Computed values

Formula, Symmetry, System, Method, Calculated direct band gap [eV], observed
magnesium metagermanate (MgGeO3), R32, "+2.4% biaxial strain in the (0001) plane, other dimensions held", HSE06, 4.450, "unstrained MgGeO3 (Pbca): optical gap 5.68 eV (polycrystal, 295 K, diffuse reflectance)"